First-principles data

* trigonal BaGaGeH [P3m1, trigonal]: PET-OMAD-S (machine-learned potential) single-crystal elastic constant C44 36.31 GPa, ν_VRH 0.226, polycrystalline longitudinal sound velocity 3.902 km s⁻¹, transverse sound velocity v_t of the polycrystalline aggregate 2.323 km s⁻¹, Debye temperature Θ_D from the average sound velocity 279.3 K
* fcc aluminum, -0.5% uniaxial strain along [110]: DFT-PBEsol DOS near E_F (about ±0.2 eV) 0.382 states/eV per atom, average Fermi velocity 14.89 10⁵ m/s, polarization-averaged intraband plasma energy 12.44 eV, product of resistivity and electron mean free path, averaged over directions 5.019 10⁻¹⁶ Ω m², energy relative to the unstrained structure 0.241 meV/atom, applied uniaxial stress (σ > 0 for tension) -0.768 GPa; vs experiment: unstrained Al (Fm-3m): plasma energy 14.76 eV (Drude parameter), product of resistivity and mean free path 7.6 10⁻¹⁶ Ω m² (single crystal, by Fuchs' model, residual resistivity against thickness)
* tetragonal Ti2CuAl [I4/mmm, tetragonal]: DFT-PBEsol (remark: without LO-TO splitting) highest Γ-point phonon frequency 375 cm-1
* V2AlC MAX phase [P63/mmc]: DFT (LDA) volume per atom 11.5 Å³/atom
* WNbMo2 [P2/m]: DFT-r2SCAN lowest Γ-point phonon frequency excluding acoustic modes (imaginary reported as negative) 160.4 cm-1
* cubic strontium fluoride: r2SCAN+rVV10 compression modulus 78 GPa; vs experiment: bulk modulus 69 GPa
* cubic LaZn [Pm-3m, cubic], -1.5% biaxial strain in the (110) plane: DFT-PBEsol lowest Γ-point phonon frequency excluding acoustic modes (imaginary reported as negative) 118.9 cm-1
* hcp ruthenium, at 3 GPa: DFT-PBEsol Debye temperature Θ_D from the average sound velocity 582.6 K; vs experiment: Ru (A3, P63/mmc) at ambient pressure: Debye temperature 580 K